{"compound": "BeCdO2", "space_group": "I-42d", "system": "at 3 GPa", "method": "SOGGA", "computed band gap [eV]": 1.46}
{"compound": "tin disulfide", "space_group": "Fd-3m, no. 227", "system": "applied [001]–[110] shear of +3.6%", "method": "HSE06", "computed band gap [eV]": 1.97, "experiment": "unstrained SnS2 (P-3m1): band gap = 2.28 eV (single crystal, 300 K, indirect, XPS and IPES)"}
{"compound": "K3F2Br", "space_group": "Immm, no. 71", "system": "ε_[100] = +4.5%, uniaxial", "method": "LDA", "computed band gap [eV]": 4.26}
{"compound": "Ga6PAs5", "space_group": "C222", "method": "HSE06", "computed band gap [eV]": 1.59}
{"compound": "GeSn5C2", "space_group": "Pmm2", "method": "PBEsol", "computed band gap [eV]": 0.00}
{"compound": "ZrSn3TeSe7", "space_group": "Pm, no. 6", "method": "HSE06", "remark": "doubtful", "computed band gap [eV]": 0.27}
{"compound": "Al3B2As5", "space_group": "R3m, no. 160", "system": "keeping the Al3B2P5 lattice", "method": "HSE06", "computed band gap [eV]": 1.15}
{"compound": "L12 Fe3Ga", "method": "HSE03", "computed band gap [eV]": 0.00}
{"compound": "Sn3SeS5", "space_group": "P3m1", "system": "+1.5% biaxial strain in the (0001) plane", "method": "RS-DDH+SOC", "computed band gap [eV]": 1.64}
{"compound": "ZrTiSn", "space_group": "P4/nmm, no. 129", "method": "HISS", "computed band gap [eV]": 0.00}
{"compound": "silicon arsenide", "space_group": "I4mm, no. 107", "method": "HSE06", "computed band gap [eV]": 0.00, "experiment": "SiAs (C2/m): band gap = 1.45 eV (powder, diffuse reflectance)"}
{"compound": "Cd2RuZn3", "space_group": "R-3m, no. 166", "method": "PBEsol+DMFT", "computed band gap [eV]": 0.00}
{"compound": "BaPtNiAs2", "space_group": "I-4m2, no. 119", "method": "HSEsol+SOC", "computed band gap [eV]": 0.00}
{"compound": "BaSrO4", "space_group": "Cmmm, no. 65", "system": "+0.5% equibiaxial strain in (100)", "method": "HSE06", "computed band gap [eV]": 4.23}
{"compound": "V2GaC", "space_group": "P63/mmc", "method": "HSE06", "computed band gap [eV]": 0.00}
{"compound": "Cs2K2OIBr", "space_group": "I4mm, no. 107", "method": "evGW0@PBEsol", "computed band gap [eV]": 3.18}